First-principles data

r²SCAN predicts that cubic Cr$_4$SnSe$_8$ in No. 216 has an rms vibrational amplitude of chromium along a single axis at T = 298 K of 0.094 Å, an rms vibrational amplitude of tin along a single axis at T = 298 K of 0.090 Å and an rms vibrational amplitude of selenium along a single axis at T = 298 K of 0.096 Å.
r²SCAN+rVV10 and HSE06 predicts that monoclinic KCeSiS$_4$ in No. 4 has a highest polar LO phonon frequency of 593 cm⁻¹.
r²SCAN + spin-orbit coupling gives Ca3Al2As4 in C2/c a Seebeck coefficient S of the undoped material in its most conductive direction at 900 K of 450 uV/K, an intrinsic thermopower along the second most conductive direction at 900 K of 187 uV/K and a zero-doping Seebeck coefficient at 900 K in the third most conductive principal direction of 15 uV/K.
r²SCAN predicts that Sr3Be2O5 in P21/c has a F$_{vib}$(50 K) of 71 meV/atom, a F$_{vib}$(100 K) of 69 meV/atom, a F$_{vib}$(200 K) of 58 meV/atom, a F$_{vib}$(298 K) of 40 meV/atom, a F$_{vib}$(600 K) of -52 meV/atom and a F$_{vib}$(1000 K) of -227 meV/atom.
r²SCAN+rVV10 gives orthorhombic Ca$_2$Sn$_2$S$_5$ in No. 36 (remark: has imaginary modes) a softest phonon mode frequency (negative if unstable) of -19 cm⁻¹, an ω$_{max}$ of 405 cm⁻¹ and a highest LO phonon frequency at Γ of 405 cm⁻¹.
r²SCAN+U gives monoclinic Mn$_5$CrO$_8$ in No. 12 an energy above the hull (EAH) of 12 meV/atom and a density of 4.85 g cm⁻³.
HSE06 gives the yttrium 3d5/2 core state in orthorhombic Y$_3$WB$_7$ in No. 63 a binding energy with respect to E$_F$ of 153.85 eV.
HSE06 + spin-orbit coupling predicts that tetragonal Zr$_2$Pd$_2$InSb in No. 122 has an intrinsic conductivity per unit relaxation time (σ/τ) at T = 300 K of 1.5e-05 ×10¹⁸ per Ω m s, an intrinsic conductivity per unit relaxation time (σ/τ) at T = 600 K of 0.023 ×10¹⁸ per Ω m s and an intrinsic conductivity per unit relaxation time (σ/τ) at T = 900 K of 0.35 ×10¹⁸ per Ω m s.
r²SCAN predicts that SiPN3 in Cc (at 600 K) has a median mean free path of heat carriers of 110 nm, a median group speed of heat-conducting phonon modes of 5.7 km s⁻¹ and a median phonon lifetime (heat-carrying modes) of 18 ps.
r²SCAN gives Ca6MnN5 in P63/mcm (at 600 K) a lattice thermal conductivity κ$_L$ of 2.6 W/(m K), an isotopically pure lattice thermal conductivity of 2.6 W/(m K), a phonon thermal conductivity κ$_{ph}$ in grains of size 100 nm of 2.2 W/(m K), a lattice contribution to the thermal diffusivity of 1.1 mm²/s, an isochoric heat capacity Cv of 2.31 MJ/(m³ K) and a C$_v$-weighted anharmonic phonon linewidth as % of frequency of 5.1.
r²SCAN+U predicts that perovskite KUO$_3$ has a NN U–O separation of 2.15 Å and a NN K–O separation of 3.05 Å.
r²SCAN gives monoclinic RhAsP in No. 14 (temperature: 600 K) a lattice thermal conductivity κ$_L$ of 17 W/(m K), an isotopically pure lattice thermal conductivity of 17 W/(m K), a phonon thermal conductivity κ$_{ph}$ in grains of size 100 nm of 10 W/(m K), a lattice contribution to the thermal diffusivity of 7.0 mm²/s, an isochoric heat capacity Cv of 2.46 MJ/(m³ K) and a C$_v$-weighted anharmonic phonon linewidth as % of frequency of 0.71.
PBEsol+U gives rhombohedral Eu$_2$BN$_2$Br in No. 166 (remark: without LO-TO splitting) a highest phonon wavenumber at q = 0 (without LO–TO splitting) of 1728 cm⁻¹.
r²SCAN gives the phosphorus 2p core state in orthorhombic MoRuP (reference: CoP, in space group 62) a binding energy with respect to E$_F$ of 129.56 eV, a XPS chemical shift of 0.06 eV, an initial-state contribution to the core-level shift of -0.29 eV and a BE shift due to core-hole screening of 0.35 eV.
r²SCAN predicts that rhombohedral Ca$_3$TeO$_6$ in No. 148 (remark: without LO-TO splitting) has a highest phonon wavenumber at q = 0 (without LO–TO splitting) of 716 cm⁻¹.
r²SCAN gives orthorhombic BiIn$_2$IrO$_8$ in No. 65 a Bi phonon band center of 147 cm⁻¹, an In phonon band center of 172 cm⁻¹, an Ir phonon band center of 206 cm⁻¹ and an O phonon band center of 437 cm⁻¹.
r²SCAN+U predicts that orthorhombic BaMnO$_2$Br in No. 63 (temperature: 600 K) has a single-grain lattice thermal conductivity κ$_l$ (a axis, 100 nm grain) of 1.6 W/(m K), a lattice thermal conductivity κ$_L$ of an individual 100 nm crystallite along the b axis of 0.58 W/(m K) and a κ$_L$ along c in a single 100 nm grain of 4.3 W/(m K).
r²SCAN predicts that rhombohedral Ti$_2$AlN in No. 160 has a F$_{vib}$(50 K) of 64 meV/atom, a F$_{vib}$(100 K) of 63 meV/atom, a F$_{vib}$(200 K) of 56 meV/atom, a F$_{vib}$(298 K) of 42 meV/atom, a F$_{vib}$(600 K) of -40 meV/atom and a F$_{vib}$(1000 K) of -204 meV/atom.
r²SCAN+U predicts that monoclinic AgFe(SeO$_4$)$_2$ in No. 12 has an atomic volume of 14 Å^3/atom.
HSE06 + spin-orbit coupling predicts that free carriers (electrons) in monoclinic Y$_4$MgSe$_7$ in No. 8 has a peak thermoelectric power factor per relaxation time at 300 K of 4.4 ×10¹⁰ W/(m K² s), a peak thermoelectric power factor per relaxation time at 600 K of 9.9 ×10¹⁰ W/(m K² s) and a peak thermoelectric power factor per relaxation time at 900 K of 15 ×10¹⁰ W/(m K² s).
r²SCAN gives rhombohedral CuMnIn$_4$S$_8$ in No. 160 an rms vibrational amplitude of copper along a single axis at T = 298 K of 0.122 Å, an rms vibrational amplitude of manganese along a single axis at T = 298 K of 0.101 Å, an rms vibrational amplitude of indium along a single axis at T = 298 K of 0.104 Å and an rms vibrational amplitude of sulfur along a single axis at T = 298 K of 0.099 Å.
r²SCAN gives kesterite-type copper zinc germanium sulfide a mean on-site force constant Φ$_{ii}$ of Cu of 66 N/m, a mean on-site force constant Φ$_{ii}$ of Zn of 110 N/m, a mean on-site force constant Φ$_{ii}$ of Ge of 230 N/m and a mean on-site force constant Φ$_{ii}$ of S of 160 N/m.
r²SCAN gives cubic BaSr$_3$F$_8$ in No. 221 (temperature: 300 K) a cubic force at classical thermal amplitudes (% of harmonic) of 21, a percentage share of four-phonon interactions in the scattering of heat-conducting phonons of 8 and a coherence contribution to lattice thermal conductivity in percent of 6.
r²SCAN+rVV10 gives rhombohedral ZrSe$_2$ in No. 166 (temperature: 600 K) an a-axis lattice thermal conductivity of 5.2 W/(m K), a κ$_L$ along b of 5.2 W/(m K) and a LTC along the c-axis of 1.1 W/(m K).
r²SCAN+U predicts that monoclinic SrMoF$_7$ in No. 4 has a NN Mo–F separation of 1.91 Å and a NN Sr–F separation of 2.47 Å.
r²SCAN predicts that triclinic Li$_2$ZnW$_2$O$_8$ in No. 2 (temperature: 600 K) has a lattice thermal conductivity κ$_L$ of 1.9 W/(m K), an isotopically pure lattice thermal conductivity of 1.9 W/(m K), a phonon thermal conductivity κ$_{ph}$ in grains of size 100 nm of 1.8 W/(m K), a lattice contribution to the thermal diffusivity of 0.53 mm²/s, an isochoric heat capacity Cv of 3.62 MJ/(m³ K) and a C$_v$-weighted anharmonic phonon linewidth as % of frequency of 7.9.
r²SCAN predicts that trigonal YGaIrO$_6$ in No. 163 has an Y phonon band center of 159 cm⁻¹, a Ga phonon band center of 222 cm⁻¹, an Ir phonon band center of 204 cm⁻¹ and an O phonon band center of 452 cm⁻¹.
PBEsol+U gives MnRhSnO6 in P42nm a largest squared electromechanical coupling factor for thickness-shear vibration of 0.0 %, a maximum effective transverse piezoelectric stress constant of a clamped thin film of 0.09 C/m² and a (e$_{31}$,f²/ε)_max of 0.04 GPa.
r²SCAN predicts that Bi2WO6 in Aea2 (remark: has imaginary modes; without LO-TO splitting) has a highest phonon wavenumber at q = 0 (without LO–TO splitting) of 990 cm⁻¹. Measurements on Bi2WO6 (orthorhombic Aurivillius, Pca21) find a highest zone-centre phonon of 816 cm⁻¹ (powder, 300 K, Raman).
r²SCAN predicts that β-Ca$_2$SiO$_4$ has a F$_{vib}$(50 K) of 75 meV/atom, a F$_{vib}$(100 K) of 74 meV/atom, a F$_{vib}$(200 K) of 66 meV/atom, a F$_{vib}$(298 K) of 51 meV/atom, a F$_{vib}$(600 K) of -30 meV/atom and a F$_{vib}$(1000 K) of -192 meV/atom.
r²SCAN gives tetragonal GaAlSb$_2$ in No. 122 an isotropic average of the static dielectric tensor of 13.4, an average polar optical phonon (POP) energy of 32 meV and a mean phonon frequency of 22 meV.
r²SCAN predicts that monoclinic RbCuGaF$_6$ in No. 5 (temperature: 300 K) has a lattice thermal conductivity κ$_L$ of 1.3 W/(m K), an isotopically pure lattice thermal conductivity of 1.3 W/(m K), a phonon thermal conductivity κ$_{ph}$ in grains of size 100 nm of 1.2 W/(m K), a lattice contribution to the thermal diffusivity of 0.61 mm²/s, an isochoric heat capacity Cv of 2.19 MJ/(m³ K) and a C$_v$-weighted anharmonic phonon linewidth as % of frequency of 6.1.